Computed values

Crystal & Symmetry & System & measured & Functional & Remark & Result \\
\hline
PdNiRh$_{4}$La$_{2}$B$_{2}$ & I4/mmm & - & - & WC & - & N(E) within ~0.4 eV of E$_{F}$ 0.242 states/eV per atom \\
FeC$_{2}$N$_{2}$SeS & Cm & - & - & vdW-DF2 & not the ground state; doubtful: the cell isn't fully relaxed & N(E) within ~0.2 eV of E$_{F}$ 0.508 states/eV per atom; spin polarization P close to the Fermi level -66.79 %; maximum local spin moment 3.322 Bohr magnetons \\
GaPV2O8 & C2/m & - & - & SevenNet-l3i5 (machine-learned potential) & - & bulk modulus K 90 GPa \\
YRhTe & F-43m & - & - & DFT-r2SCAN & - & cell volume per atom 23 Å3/atom \\
PdY & Cmcm & +1.2% [010] uniaxial strain & - & DFT-HSE06 & without LO-TO splitting & highest phonon wavenumber at q = 0 (without LO–TO splitting) 163 cm⁻¹ \\
Au$_{2}$EuSrP$_{2}$ & Imm2 & - & - & PET-OMat-S (machine-learned potential) & - & bulk modulus K 67 GPa \\
rock-salt NaBr & Fm-3m & - & volume = 26.65 Å³/atom (305 K, diffraction) & DFT (LDA) & - & cell volume per atom 24 Å3/atom \\
D022 Pt$_{3}$V & I4/mmm & under biaxial strain of +2% in the (100) plane & - & DFT-PBEsol & - & lowest zone-center optical phonon frequency (negative if imaginary) 105.6 cm⁻¹ \\
Al$_{2}$InP$_{2}$N & I$\bar{4}$m2 & - & - & DFT-r2SCAN & - & cell volume per atom 18 Å3/atom \\
Al$_{3}$GaN$_{2}$As$_{2}$ & P3m1 & - & - & optB88-vdW & - & heat of formation -0.6 eV atom⁻¹ \\
TaLaBa$_{2}$O$_{6}$ & R$\bar{3}$ & +1.6% [1$\bar{1}$00] uniaxial strain & - & DFT-r2SCAN & doubtful: a reported test of magnetic order or of stability may not show what is said of it & E$_{strain}$ 0.563 meV/atom \\
tetragonal GaAgS$_{2}$ & - & under biaxial strain of -3% in the (001) plane & unstrained GaAgS2 (I-42d): electronic permittivity = 5.7 (optical reflectivity); unstrained GaAgS2 (chalcopyrite, I-42d): refractive index = 2.32 & DFT-r2SCAN & - & lowest zone-center optical phonon frequency (negative if imaginary) 33.22 cm⁻¹; relative permittivity ε$_{r}$ (electronic contribution, averaged over directions) 6.355; polarization-averaged long-wavelength refractive index 2.521 \\
Sc2IrPd & P4/mmm & - & - & DFT-HSE06 & - & calculated energy gap 0.0 eV \\
MgCa & Cmmm & - & - & PET-OMAD-S (machine-learned potential) & - & bulk modulus K 25 GPa \\
CuIr$_{2}$Ag & P4/mmm & - & - & PET-OMat-S (machine-learned potential) & without LO-TO splitting & highest phonon wavenumber at q = 0 (without LO–TO splitting) 233 cm⁻¹ \\
K$_{2}$Rb$_{2}$OBr$_{2}$ & I4/mmm & - & - & WC & doubtful: it includes the strain energy of another functional's geometry & heat of formation -1.5 eV atom⁻¹ \\
Nb$_{2}$PbO$_{6}$ & C2/m & under biaxial strain of -1.5% in the (001) plane & - & DFT-PBEsol & - & lowest zone-center optical phonon frequency (negative if imaginary) 57.03 cm⁻¹ \\
CdCN$_{2}$ & I$\bar{4}$2d & under biaxial strain of +1.5% in the (100) plane & - & DFT-HSE06 & - & calculated min. direct gap 4.071 eV; E$_{strain}$ 1.637 meV/atom; average in-plane stress (tensile positive) 1.041 GPa \\
CoNi2Al & R-3m & - & - & PBEsol+SOC & - & N(E) within ~0.2 eV of E$_{F}$ 0.992 states/eV per atom; maximum local spin moment 1.679 Bohr magnetons; largest orbital moment magnitude on any atom 0.082 Bohr magnetons \\
ordered Mg$_{0.5}$Zn$_{0.5}$Se & P3m1 & -3% [0001] uniaxial strain & - & DFT-PBEsol & - & E$_{strain}$ 5.215 meV/atom; tension-positive uniaxial stress -2.108 GPa \\
Al$_{3}$CuAg$_{2}$ & P$\bar{3}$m1 & - & - & DFT-PBEsol & - & c-axis resistivity–mean free path product 9.834 10⁻¹⁶ Ω m² \\
ZrGeTe & P4/nmm & - & - & DFT-HSE06 & - & lowest zone-center optical phonon frequency (negative if imaginary) 85.88 cm⁻¹ \\
Co$_{2}$B & I4/mcm & under biaxial strain of -0.8% in the (001) plane & - & MACE-MPA-0 (machine-learned potential) & without LO-TO splitting & highest phonon wavenumber at q = 0 (without LO–TO splitting) 521 cm⁻¹ \\
Ta3Mg & P4/mmm & - & - & DFT-r2SCAN & - & cell volume per atom 19 Å3/atom \\